Calculated properties

AuAg$_{2}$CuIn$_{12}$ in Pmm2, No. 25, at 2 GPa by PET-MAD-S 1.6 (machine-learned potential) -> mean atomic volume 23.4 Å3/atom
CdZn3S2Te2 in Amm2, Imm2 order by PBE+D3(BJ) -> mean atomic volume 25.3 Å3/atom
In$_{3}$Pb in Cmmm, No. 65 by PET-OMAD-S (machine-learned potential) (remark: doubtful) -> mean atomic volume 26.8 Å3/atom
cubic CsGeI$_{3}$ in Pm$\bar{3}$m, No. 221 by r2SCAN+D3(BJ) -> mean atomic volume 41.5 Å3/atom; vs measured: CsGeI3 (R3m): volume 42.79 Å³/atom (293 K, diffraction)
VMoN$_{2}$ in P$\bar{3}$m1, No. 164, -1.2% biaxial strain in the (0001) plane by DFT (PBEsol) -> mean atomic volume 9.0 Å3/atom
Au in Fm-3m by EAM (force field) -> mean atomic volume 17.0 Å3/atom; vs measured: volume 16.96 Å³/atom (diffraction)
Tb$_{2}$EuPd$_{3}$ in Pnma, No. 62 by PBE+U -> mean atomic volume 23.9 Å3/atom
MgZn$_{5}$O$_{6}$ in P31m, No. 157, -1% biaxial strain in the (10-10) plane by DFT (PBEsol) -> mean atomic volume 11.8 Å3/atom
PdNi3GeSi3 in Pm, -0.75% biaxial strain in the (100) plane by PET-OMat-S (machine-learned potential) -> mean atomic volume 13.2 Å3/atom
SrMnP$_{2}$ in P4/nmm, No. 129 by DFT (PBE) (remark: not the ground state) -> mean atomic volume 20.8 Å3/atom
CdIn in P-6m2 by rev-vdW-DF2 -> mean atomic volume 24.9 Å3/atom
Eu$_{4}$Ag$_{3}$InAs$_{4}$ in P$\bar{6}$m2, No. 187, at 1 GPa by DFT-LDA -> mean atomic volume 21.7 Å3/atom
Ba$_{2}$ZrSnO$_{6}$ in P4/mmm, No. 123 by rSCAN -> mean atomic volume 14.4 Å3/atom
CdZnSSe in P3m1, No. 156, at 2 GPa by Stillinger-Weber (force field) -> mean atomic volume 22.9 Å3/atom
wurtzite ZnO in P63mc, +1% uniaxial strain along [11-20] by DFT (PBE) -> mean atomic volume 12.4 Å3/atom; vs measured: unstrained ZnO (P63mc): volume 11.90 Å³/atom (293 K, diffraction)
PtNi$_{3}$Si$_{4}$ in Cmc2$_{1}$, No. 36 by DFT (PBE) -> mean atomic volume 13.1 Å3/atom